Simulation summary

CaHg7Zn24Se32 (Cm) by HSEsol -> computed band gap with spin-orbit coupling 1.59 eV, density 6.03 g/cm³, energy above competing phases 22 meV/atom
Cd8Sn4Ge4BiP15 (P1) by r2SCANh -> computed band gap with spin-orbit coupling 1.09 eV, density 4.97 g/cm³, energy above competing phases 27 meV/atom
Ag16Cu8SbP7S32 (I-4) by r2SCANh -> computed band gap with spin-orbit coupling 1.91 eV, density 4.61 g/cm³, energy above competing phases 10 meV/atom
Cs3GeSe3 (C2/m) by DFT-HSE06 -> computed band gap with spin-orbit coupling 2.49 eV
CaCd7O8 (P-6m2) by DFT-HSE06 -> computed band gap with spin-orbit coupling 1.32 eV
PbMg7Zn4O12 (P3m1) by r2SCANh -> computed band gap with spin-orbit coupling 2.40 eV, density 5.66 g/cm³, energy above competing phases 186 meV/atom
MgCd3(CO3)4 (R-3) by DFT-HSE06 -> computed band gap with spin-orbit coupling 5.02 eV
La12Y11BiO24(O2)12 (Cm) by DFT-HSE06 -> computed band gap with spin-orbit coupling 4.41 eV
Ba8CrRh7F40 (P-1) by HSEsol -> computed band gap with spin-orbit coupling 3.25 eV, density 5.58 g/cm³, energy above competing phases 46 meV/atom
Rb16Li7AuAl8H48 (C2/m) by r2SCANh -> computed band gap with spin-orbit coupling 2.14 eV, density 2.65 g/cm³, energy above competing phases 28 meV/atom
Ga32Al15AsO72 (P3) by DFT-HSE06 -> computed band gap with spin-orbit coupling 3.29 eV
In2S3 (I41/amd) by DFT-HSE06 -> computed band gap with spin-orbit coupling 1.90 eV, energy above competing phases -40 meV/atom; vs measured: band gap = 2.12 eV (powder, optical characterisation)
Ag16Ga7B8AsS32 (I-4) by r2SCANh -> computed band gap with spin-orbit coupling 2.06 eV, density 4.67 g/cm³, energy above competing phases 44 meV/atom
CaMg7Hg8O16 (C2/m) by B3LYP -> computed band gap with spin-orbit coupling 3.69 eV, density 7.50 g/cm³, energy above competing phases 22 meV/atom
Ra4SrHf5O15 (R-3m) by DFT-HSE06 -> computed band gap with spin-orbit coupling 5.09 eV
Mg4Ga8TiSn3N16 (I-4m2) by r2SCANh -> computed band gap with spin-orbit coupling 2.72 eV, density 5.41 g/cm³, energy above competing phases 66 meV/atom
Cu16InAl15Se24S8 (P1) by B3LYP -> computed band gap with spin-orbit coupling 2.46 eV, density 4.31 g/cm³, energy above competing phases 9 meV/atom
Zn15SnTa8N24 (P1) by DFT-HSE06 -> computed band gap with spin-orbit coupling 1.59 eV, density 7.70 g/cm³, energy above competing phases 59 meV/atom
Sr8Pt7TiTe8O48 (P312) by r2SCANh -> computed band gap with spin-orbit coupling 3.48 eV, density 6.40 g/cm³, energy above competing phases -2 meV/atom
Cd16Zn8TeSe16S7 (Pm) by HSEsol -> computed band gap with spin-orbit coupling 1.71 eV, density 5.43 g/cm³, energy above competing phases 26 meV/atom
Ga8As7P (F-43m) by DFT-HSE06 -> computed band gap with spin-orbit coupling 1.38 eV
BiAl72O72N23 (P3m1) by DFT-HSE06 -> computed band gap with spin-orbit coupling 2.37 eV
Mg15SnSe8S8 (Fmm2) by r2SCANh -> computed band gap with spin-orbit coupling 2.27 eV, density 2.86 g/cm³, energy above competing phases 64 meV/atom
In31SbTe32S16 (Cm) by HSEsol -> computed band gap with spin-orbit coupling 1.33 eV, density 5.33 g/cm³, energy above competing phases 52 meV/atom
MgCd8Zn7Te12Se4 (P1) by HSEsol -> computed band gap with spin-orbit coupling 1.49 eV, density 5.67 g/cm³, energy above competing phases 33 meV/atom
Sr16LaY7Ta8O48 (I4/m) by DFT-HSE06 -> computed band gap with spin-orbit coupling 5.22 eV
Bi3Nb12BO36 (Cm) by r2SCANh -> computed band gap with spin-orbit coupling 3.60 eV, density 5.70 g/cm³, energy above competing phases 80 meV/atom
Ba8Sr8HfTi15O48 (I4mm) by r2SCANh -> computed band gap with spin-orbit coupling 3.14 eV, density 5.78 g/cm³, energy above competing phases 8 meV/atom
CuGa2AsSe2 (Cm) by HSE06+D3 -> computed band gap with spin-orbit coupling 1.26 eV, density 5.59 g/cm³, energy above competing phases 32 meV/atom
Ti12Sn3SiO32 (C2) by r2SCANh -> computed band gap with spin-orbit coupling 3.68 eV, density 4.96 g/cm³, energy above competing phases 49 meV/atom
Ba8Pt7ZrTe8O48 (P312) by r2SCANh -> computed band gap with spin-orbit coupling 3.47 eV, density 6.49 g/cm³, energy above competing phases -1 meV/atom
ZrSn15S32 (R-3m) by r2SCANh -> computed band gap with spin-orbit coupling 1.96 eV, density 4.26 g/cm³, energy above competing phases 17 meV/atom